First-principles data

formula, space group, case, functional, remark, result, experiment
CaAuSb, P63mc, -, r²SCAN-L, -, V/N 25.2 Å^3/atom, CaAuSb (P63/mmc): volume = 23.85 Å³/atom (diffraction)
Fe6In2SnSb, No. 187, -, GAM, -, theoretical band-gap energy 0.00 eV, -
Mg8SeTe7, No. 42, "(100) biaxial strain, ε = +0.75%", PET-OMat-S (machine-learned potential), -, V/N 33.8 Å^3/atom, -
auricupride (Cu3Au), -, -, SevenNet-0 (machine-learned potential), -, V/N 13.4 Å^3/atom, volume = 13.08 Å³/atom (diffraction)
GaAlSb2, P-4m2, P-4m2 order with 67% unlike pairs, PBEsol, -, ΔE relative to the P-4m2 ordered structure (22% unlike pairs) 2.442 meV atom⁻¹, -
Pb3CdSSe3, P4mm, -, vdW-DF2, -, V/N 30.6 Å^3/atom, -
NaBi2S3F, P21/m, -, PBEsol, -, ΔEf -0.95 eV per atom, -
TiVGe2, Pmm2, +3% biaxial strain in the (100) plane, r2SCAN, -, electronic DOS in a window of about ±0.2 eV centered on the Fermi energy 0.623 states/eV per atom; ⟨vF⟩ 4.265 10⁵ m/s; strain-induced change in total energy 18.67 meV atom⁻¹; average in-plane stress (tensile positive) 7.261 GPa, -
orthorhombic cadmium metatitanate, No. 62, -, HSE06, -, incompressibility 215 GPa, "bulk modulus = 212 GPa (perovskite, adiabatic aggregate value)"
LaHf, Pm-3m, -, PET-MAD-S 1.6 (machine-learned potential), -, ΔEf 0.42 eV per atom, -
C5N4, No. 161, "(11-20) biaxial strain, ε = +1%", r²SCAN+D3(BJ), doubtful: two programs disagree under rev-vdW-DF2, hole effective mass mh* harmonically averaged over directions 2.812 m₀, -
IrCoAl2, No. 123, "(001) biaxial strain, ε = +1%", HSE06, -, magnetization M 0.13 μB/atom, -